{"compound": "TiO2", "space_group": "Pnma", "system": "(010) surface, 5.7 Å film", "method": "GGA-PBE", "calculated minimum direct band gap [eV]": 3.466, "experiment": "bulk TiO2 (anatase, I41/amd): smallest direct gap = 3.98 eV (experiment quoted from earlier work)"}